Within GW (G0W0 from HSE06), CaSnC2O6 [R-3] (+1.5% biaxial strain in the (0001) plane) is found to have a theoretical direct gap Eg,dir of 6.171 eV.
Within DFT (PBEsol), KPH [P1, no. 1] (+1.5% uniaxial strain parallel to [100]) is found to have a theoretical direct gap Eg,dir of 1.935 eV.
Ba₃V₂O₈ [C2/m, no. 12] was studied in HSE06 hybrid DFT, where its theoretical direct gap Eg,dir equals 5.623 eV. In experiments on Ba3V2O8 (R-3m), the band gap is 3.57 eV (powder, UV-vis diffuse reflectance).
Within evGW0@PBEsol, K₃Ag₃SbAs [R3m, no. 160] is found to have a theoretical direct gap Eg,dir of 1.891 eV and a median optical transition energy of 3.691 eV.
Cs₂MgSnTe₄ [I4̄2m, no. 121] was studied in r2SCAN-L, where its theoretical direct gap Eg,dir equals 1.579 eV.
CO₂-III [Cmce, no. 64] (at 4 gigapascals) was studied in HSE06+D3, where its theoretical direct gap Eg,dir equals 9.417 eV and its harmonic mean of the directional hole effective masses equals 2.169 m_0.
HgAl2Te4 [P-42m] was studied in r2SCAN meta-GGA, where its theoretical direct gap Eg,dir equals 1.190 eV.
Within HSE06 hybrid DFT, Cs₂Mg₂KTlTe₄ [Cm, no. 8] (under +4.5% shear between [100] and [010]) is found to have a theoretical direct gap Eg,dir of 2.534 eV, a harmonic mean of the directional hole effective masses of 0.733 m_0, a strain energy per atom of 3.129 meV atom⁻¹ and a shear stress τ of 0.517 GPa.
Pb2CdSnS4 [Cmmm] was studied in r2SCAN meta-GGA, where its theoretical direct gap Eg,dir equals 0.552 eV.
Within DFT-LDA, Pb₂Zr₃O₈ [C2/m, no. 12] (biaxial ε∥ = +1.5%, (010) plane) is found to have a theoretical direct gap Eg,dir of 3.334 eV.
Within DFT (PBEsol), Cs4RbKP2 [P-62m] (remark: doubtful: the gap is so narrow that the bands may be crossed or inverted) is found to have a theoretical direct gap Eg,dir of 0.325 eV.
Within r2SCAN meta-GGA, ordered In₀.₅Al₀.₅BN₂ [I4̄2m, no. 121] is found to have a theoretical direct gap Eg,dir of 3.232 eV.
Ruddlesden-Popper Ba2SnO4 [I4/mmm] (+1.5% shear strain between [110] and [001]) was studied in r2SCAN meta-GGA, where its theoretical direct gap Eg,dir equals 3.760 eV.
Within PBEsol+D3(BJ), LiCdSeH [R3̄m, no. 166] is found to have a theoretical direct gap Eg,dir of 1.829 eV.
Hf₃PtS₂Se₆ [P2/m, no. 10] (-0.5% uniaxial strain parallel to [010]) was studied in HSE06+D3, where its theoretical direct gap Eg,dir equals 0.905 eV, its strain energy per atom equals 0.278 meV atom⁻¹ and its uniaxial tensile stress (negative in compression) equals -0.680 GPa.
Within B3LYP, ordered Zn₀.₄Hg₀.₆Te [I4̄m2, no. 119] is found to have a theoretical direct gap Eg,dir of 0.950 eV.
Within HSE06@PBE, PtS [P4₂/mmc, no. 131] (biaxial ε∥ = -1.5%, (001) plane) is found to have a theoretical direct gap Eg,dir of 1.518 eV. Experimentally, unstrained PtS (P42/mmc) has a band gap of 0.64 eV (thermal gap).
Within r2SCAN+rVV10, GeF₄ [C2/c, no. 15] is found to have a theoretical direct gap Eg,dir of 6.463 eV.
SiO₂ [Ama2, no. 40] was studied in mBJ, where its theoretical direct gap Eg,dir equals 9.185 eV. Measurements on SiO2 (P42/mnm) find an optical gap of 8.75 eV (single crystal, 290 K, optical absorption threshold).
Within HSE06 hybrid DFT, ordered Cs₁.₅K₁.₅Bi [P3m1, no. 156] is found to have a theoretical direct gap Eg,dir of 0.510 eV.
spinel-type Li₂MoO₄ was studied in LC-ωPBE, where its theoretical direct gap Eg,dir equals 11.23 eV.
Ga₂Si₂S₅O [Cm, no. 8] was studied in HSE06 hybrid DFT, where its theoretical direct gap Eg,dir equals 2.204 eV.
Within HSE06@PBE, CdZnSnO4 [Pmma] (-3% uniaxial strain along [001], other dimensions held) is found to have a theoretical direct gap Eg,dir of 2.197 eV.
Within r2SCAN+rVV10, Ga₂Al₂NP₃ [P3m1, no. 156] is found to have a theoretical direct gap Eg,dir of 0.547 eV.